Simulation summary

We ran HSEsol on LaCrS3(010) surface in Pnma (3.8 Å film) and found that its calculated band gap is 1.00 eV.

We ran PBEsol on Mn2Al3Ga3 in C222 and found that its calculated band gap is 0.00 eV.

When Ag2Al2S3O in C2 is calculated with GW (G0W0@r2SCAN), the calculated band gap is 3.34 eV.

We ran HSEsol on Ba3CaMg(001) surface in Cmcm (9.3 Å film) and found that its calculated band gap is 0.00 eV.

Experimentally, ZnCdSe2 (alloy, F-43m) has a band gap of 2.1 eV (experimental value quoted from Adachi's 2009 compilation). We ran HSE06 on ZnCdSe2 in Pmn21 and found that its calculated band gap is 1.94 eV.

We ran HSEsol on the (001) surface of Pb8Te in I4/mmm (5.0 Å film) and found that its calculated band gap is 0.00 eV.

When In3AsS3(010) surface in Cm (10.1 Å film) is calculated with HSE06, the calculated band gap is 2.00 eV.

When a (100) film of HfZrTa2Si2 (about 8 Å thick) is calculated with LDA, the calculated band gap is 0.00 eV.

We ran HSE06 on Ag2InBS4 in I-4 and found that its calculated band gap is 2.17 eV.

When the (100) surface of Fr2HgF2Cl2 in I4/mmm (7.4 Å film) is calculated with r2SCAN, the calculated band gap is 2.39 eV.

We ran HSE06 on the (11-20) surface of KZnP in P-6m2 (8.1 Å film) and found that its calculated band gap is 1.81 eV.

When LiBaSr3Bi3O12 in R-3m is calculated with HSE06, the calculated band gap is 2.17 eV.

When Lu2MoO6(101) surface in I-42m (11.6 Å film) is calculated with PBEsol, the calculated band gap is 3.13 eV.

When KRhF6(11-20) surface in R-3 (3.7 Å film) is calculated with PBEsol, the calculated band gap is 0.00 eV.

When Pd2Ga2Al(10-10) surface in P-3m1 (11.0 Å film) is calculated with HSE06, the calculated band gap is 0.00 eV.

When Ti4NbGe3(101) surface in I4/mcm (4.5 Å film) is calculated with HSE06, the calculated band gap is 0.00 eV.

We ran PBEsol on NaAg3ZrS4 in P-43m and found that its calculated band gap is 1.33 eV.

When Sc3HfCu2(110) surface in P4/mmm (6.8 Å film) is calculated with HSE06, the calculated band gap is 0.00 eV.

We ran HSE06 on ScInSe2 in R-3m and found that its calculated band gap is 0.56 eV.

When SnTe2 in P-3m1 is calculated with optPBE-vdW, the calculated band gap is 0.00 eV.

Measurements on bulk Au2Al (phase not stated) find a band gap of 0 eV (metallic, no gap). When MoSi2-type Au2Al(101) surface (9.3 Å film) is calculated with HISS, the calculated band gap is 0.00 eV.

We ran HISS on Sr2Zr3O8(110) surface in C2/m (11.2 Å film) and found that its calculated band gap is 5.93 eV.

When MgTaN2(101) surface in I4_1/amd (11.5 Å film) is calculated with HSE06, the calculated band gap is 0.00 eV.

Measurements on SiO2 (quartz, P3121) find a band gap of 9.0 eV (approximate). We ran SCAN on silica in P6_322 and found that its calculated band gap is 6.12 eV.

When CdHg3ZnSe5 in Imm2 is calculated with HISS, the calculated band gap is 0.84 eV.

We ran LDA on a (010) film of ScAsTe (about 8 Å thick (on the ordered crystal's own axes), with Sb for the outermost As) and found that its calculated band gap is 0.00 eV.

We ran PBEsol on Ba2Zn in I4/mmm and found that its calculated band gap is 0.00 eV.

We ran HSE06 on HfTaSi in I4/mmm and found that its calculated band gap is 0.00 eV.

We ran TASK on the (110) surface of TiRuIrAl in F-43m (8.5 Å film) and found that its calculated band gap is 0.00 eV.

When Ti6V6MnCu2 in Fmmm is calculated with r2SCAN+rVV10, the calculated band gap is 0.00 eV.

When Nb7Mo in I4/mmm is calculated with optB88-vdW, the calculated band gap is 0.00 eV.

We ran optPBE-vdW on the (100) surface of Pb3Sn2SSe4 in I4/mmm (6.4 Å film) and found that its calculated band gap is 0.00 eV.